DFT results

Task: estimate the PET-OMat-S (machine-learned potential) result for TiNb3Co7Ni (space group R3m, No. 160).
Answer: bulk modulus 194 GPa

Q: What does MACE-MPA-0 (machine-learned potential) give for Co (space group Fm-3m, No. 225)?
A: The bulk modulus is 206 GPa.
In the lab, it shows a bulk modulus of 187 GPa (fcc).

Q: What does GGA-PBEsol give for Hg8Ge (space group I4/mmm, No. 139) (on the lattice of Au8Ge)?
A: The bulk modulus is 225 GPa.

Task: estimate the Stillinger-Weber (force field) result for CdZn6Se7 (space group R3m, No. 160).
Answer: bulk modulus 63 GPa

Q: What does PET-OMAD-S (machine-learned potential) give for TlSe-type TlInTe2?
A: The bulk modulus is 24 GPa.
In experiments on it, the bulk modulus is 19.4 GPa (tetragonal TlSe-type (B37), powder, high-pressure synchrotron XRD).

Task: estimate the PET-OMat-S (machine-learned potential) result for Nb4SiC2P (space group P-6m2, No. 187).
Answer: bulk modulus 197 GPa

Q: What does GGA-PBEsol give for VW7 (space group P4/mmm)?
A: The bulk modulus is 310 GPa.

Q: What does r2SCAN meta-GGA give for Ca4As2BrI (space group R-3m, No. 166)?
A: The bulk modulus is 34 GPa.

Q: What does r2SCAN meta-GGA give for LiSr2AgP2 (space group P-6m2, No. 187)?
A: The bulk modulus is 55 GPa.

Task: estimate the GGA-PBEsol result for Mn2Nb2Cr3Ru (space group Pmmm, No. 47) (remark: doubtful).
Answer: bulk modulus 191 GPa

Task: estimate the EAM (force field) result for Ti4Mo (space group R-3m, No. 166).
Answer: bulk modulus 126 GPa

Task: estimate the GGA-PBEsol result for TiVO4 (space group Pmn21, No. 31) (on the lattice of VWO4).
Answer: bulk modulus 100 GPa

Q: What does PET-OMAD-S+D3(BJ) (machine-learned potential) give for RbMg4As3 (space group P4/mmm)?
A: The bulk modulus is 32 GPa.

Task: estimate the GGA-PBEsol result for Sc2NiAl3 (space group R-3m, No. 166).
Answer: bulk modulus 106 GPa

Q: What does r2SCAN meta-GGA give for Sr2LuSbO6 (space group C2/m, No. 12)?
A: The bulk modulus is 154 GPa.

Q: What does r2SCAN meta-GGA give for NaMg2AlSe4 (space group I-42m, No. 121)?
A: The bulk modulus is 43 GPa.

Task: estimate the PET-MAD-S 1.6 (machine-learned potential) result for Y3RuPb3Ge2 (space group P-62m).
Answer: bulk modulus 76 GPa

Q: What does MACE-MPA-0 (machine-learned potential) give for Cd2SnS3 (space group C2/c, No. 15)?
A: The bulk modulus is 63 GPa.

Q: What does PET-OMat-S (machine-learned potential) give for MoZn2 (space group Cmcm)?
A: The bulk modulus is 124 GPa.

Q: What does GGA-PBEsol give for ZnMnF6 (space group P312, No. 149)?
A: The bulk modulus is 70 GPa.

Task: estimate the GGA-PBEsol result for Ba2UAg2S5 (space group C2/m, No. 12).
Answer: bulk modulus 52 GPa

Task: estimate the PET-OMat-S (machine-learned potential) result for spinel MgCo2O4.
Answer: bulk modulus 185 GPa

Task: estimate the MACE-MPA-0 (machine-learned potential) result for NbB2 (space group P6/mmm, No. 191) (on the lattice of WB2).
Answer: bulk modulus 315 GPa

Q: What does DFT-LDA give for Mn2Ir4GaAl (space group P4/mmm, No. 123)?
A: The bulk modulus is 272 GPa.

Q: What does HSEsol give for Pt4Zn3Al (space group I4/mmm, No. 139)?
A: The bulk modulus is 209 GPa.

Q: What does r2SCAN meta-GGA give for Ta4Nb3 (space group P6/mmm, No. 191)?
A: The bulk modulus is 190 GPa.

Task: estimate the GGA-PBEsol result for InAl4AsSb4 (space group I-4, No. 82) (at 1 GPa).
Answer: bulk modulus 59 GPa

Q: What does GGA-PBEsol give for LiGeBiTe3 (space group P3m1, No. 156)?
A: The bulk modulus is 38 GPa.

Q: What does GGA-PBEsol give for Co2GaGe (space group Fm-3m, No. 225)?
A: The bulk modulus is 191 GPa.

Task: estimate the GGA-PBEsol result for Al2SbBi (space group P-4m2, No. 115).
Answer: bulk modulus 48 GPa

Task: estimate the GGA-PBEsol result for Ni7Al (space group Fm-3m).
Answer: bulk modulus 217 GPa

Q: What does GGA-PBEsol give for Al4NP2As (space group Pmm2, No. 25)?
A: The bulk modulus is 97 GPa.